First-principles data

formula & space group & system & theory & remark & result & experimental value \\
\hline
CdZnIn4O8 & R3m & +1.6% biaxial strain in the (0001) plane, other dimensions held & HSE06 & - & average nearest-neighbor distance 2.134 Å; shortest In nearest-neighbour distance 2.113 Å; largest In–ligand distance in the first coordination shell 2.245 Å & - \\
Ag2SiSe3 & Cmc21 & - & PBEsol & doubtful & static k value 12 & - \\
Cu2ZnSnSe4 & I-42m & - & r²SCAN & - & V/N 23 Å³/atom & volume 22.93 Å³/atom (diffraction) \\
Li2GeO3 & Cmc2_1 & at the lattice parameters of Li2SiO3 & HSE06 & - & calculated energy gap 5.9 eV & unstrained Li2GeO3 (Cmc21): optical gap 6.0 eV \\